perovskite-type TbRh3B: calculated and measured properties

Volume. Calculations give 14.56 Å³/atom with DFT (r2SCAN). Measurements give 14.55 Å³/atom (diffraction).

Lattice constant a. Calculations give 4.146 Å with DFT-PBEsol. In the lab it is 4.174 Å (cubic perovskite, powder XRD) and 4.175 Å (diffraction).